Relaxed structures from a DFT study of InSb (F-43m) with Tl on 3.12% of the In sites (4.5×10²⁰ cm⁻³); periodic array of neutral dopants, at the undoped r2SCAN+rVV10 lattice

They can include metastable forms, forms that only their symmetry keeps from distorting, and reference structures, such as a clean host or a free molecule. Many lattices were held, and may come from another functional.

A doped cell (31 In, 32 Sb and 1 Tl atoms), relaxed in r2SCAN on the undoped crystal's lattice:
64
Lattice="13.0415 0 0 0 13.0415 0 0 0 13.0415" pbc="T T T"
In 3.268 3.266 -0.001
In 9.774 3.264 0
In 0.002 6.518 -0.001
In 6.522 6.517 0
In 3.269 9.772 0.001
In 9.775 9.773 -0.001
Sb 8.151 1.629 1.63
Sb 4.895 4.891 1.631
Sb 11.41 4.888 1.629
Sb 1.631 8.149 1.629
Sb 8.148 8.146 1.631
Sb 4.892 11.411 1.629
Sb 1.653 1.651 1.652
Sb 11.391 11.385 1.65
In -0.001 3.264 3.265
In 6.522 3.259 3.26
In 3.262 6.519 3.259
In 9.782 6.52 3.259
In 0.002 9.773 3.267
In 6.521 9.78 3.259
In 3.268 13.04 3.266
In 9.776 13.04 3.263
Sb 4.896 1.63 4.893
Sb 11.41 1.629 4.888
Sb 1.634 4.891 4.891
Sb 8.155 4.888 4.888
Sb 4.891 8.149 4.891
Sb 11.411 8.145 4.893
Sb 1.633 11.409 4.889
Sb 8.15 11.407 4.892
In 0.001 -0.001 6.517
In 6.525 0 6.518
In 3.26 3.257 6.52
In 9.782 3.258 6.52
In 0.001 6.517 6.519
In 6.525 6.518 6.518
In 3.261 9.78 6.521
In 9.784 9.779 6.521
Sb 1.63 1.628 8.15
Sb 8.149 1.63 8.148
Sb 4.892 4.889 8.148
Sb 11.411 4.892 8.147
Sb 1.632 8.143 8.146
Sb 4.898 11.41 8.144
Sb 11.415 11.41 8.149
Sb 8.151 8.151 8.15
In 0.002 3.265 9.774
In 6.521 3.258 9.78
In 3.263 6.518 9.78
In 9.784 6.521 9.779
In 0.002 9.772 9.774
In 6.52 9.779 9.78
In 3.268 13.04 9.772
In 9.777 13.038 9.773
Sb 4.891 1.628 11.411
Sb 11.389 1.652 11.388
Sb 1.632 4.889 11.41
Sb 8.149 4.893 11.407
Sb 4.896 8.144 11.411
Sb 11.413 8.149 11.412
Sb 1.657 11.386 11.387
Sb 8.152 11.408 11.41
Tl 0.003 13.039 13.037
In 6.522 13.04 13.039
